Computed values

WMoS2Te2, atomically thin sheet, +1% biaxial strain in its plane | SCAN | computed lowest direct bandgap 1.248 eV
BiSbSe3, atomically thin sheet | HSE06@PBE | computed lowest direct bandgap 1.485 eV
tetragonal YOCl (P4/nmm), +1.12% shear strain between [001] and [100] | GW (G0W0@PBE) | computed lowest direct bandgap 6.834 eV
α-quartz silicon(IV) oxide (P3_121) | PBEsol | computed lowest direct bandgap 6.015 eV; vs measured: SiO2 (P42/mnm): optical gap = 8.75 eV (single crystal, 290 K, optical absorption threshold)
In3GaPAs3 (Pmm2) | PBEsol (remark: doubtful: the gap is so narrow that the bands may be crossed or inverted) | computed lowest direct bandgap 0.024 eV
rhombohedral SiGe (R-3m) | revPBE | computed lowest direct bandgap 0.435 eV
cubic Pb2SnTiO6 (Fm-3m), at 3 GPa | HSE06 | computed lowest direct bandgap 4.288 eV
monoclinic Al4PAs3 (Cm), -1.5% biaxial strain in the (001) plane | PBE0@PBE | computed lowest direct bandgap 3.170 eV
19H-SiC (P3m1), +1% biaxial strain in the (10-10) plane | PBE | computed lowest direct bandgap 3.059 eV; vs measured: unstrained SiC (cubic, F-43m): smallest direct gap = 6.0 eV (300 K)
Cu3TeS3Cl (R3m), +0.8% biaxial strain in the (0001) plane | HSE06 | computed lowest direct bandgap 1.931 eV
cubic Cu2O (dicopper oxide) (Pn-3m) | HSE03 | computed lowest direct bandgap 1.965 eV; vs measured: band gap = 2.1 eV (direct)
hexagonal WMoTe4 (P-6m2), -0.8% uniaxial strain along [1-100] | PBE0@PBE | computed lowest direct bandgap 2.039 eV
antifluorite dirubidium sulfide (Fm-3m) | PBE0 | computed lowest direct bandgap 4.327 eV
orthorhombic TiSiO4 (titanium orthosilicate) (Cmmm), +4.5% uniaxial strain along [001], other dimensions held | HSE06 | computed lowest direct bandgap 2.659 eV
Sn2GeSiO8 (Pm), +1.5% biaxial strain in the (001) plane | HSE06@PBE | computed lowest direct bandgap 3.170 eV
ZrSn3S8, atomically thin sheet, -1.2% biaxial strain in its plane | HSE06 | computed lowest direct bandgap 2.119 eV
cubic TlAlO2 (Fd-3m) | HSE06@PBE | computed lowest direct bandgap 3.746 eV
tetragonal BaCaZr2O6 (I-42m) | r2SCAN | computed lowest direct bandgap 4.269 eV
monoclinic TaSbO5 (Pm), +3.6% uniaxial strain along [010] | HSE06@PBE | computed lowest direct bandgap 2.623 eV
monoclinic Y2Sc4InN7 (Cm) | LDA | computed lowest direct bandgap 0.910 eV
MoO3 (molybdic oxide), atomically thin sheet, +2% biaxial strain in its plane | WC | computed lowest direct bandgap 2.612 eV
ScGa2AlO6 (R3) | WC | computed lowest direct bandgap 3.749 eV
trigonal Ga3PAs2 (P3m1), +0.75% biaxial strain in the (0001) plane | HSE06@PBE (remark: doubtful: the k-mesh, or the interpolation on it, may be too coarse) | computed lowest direct bandgap 1.194 eV
MgPbO2, atomically thin sheet | PBE | computed lowest direct bandgap 3.339 eV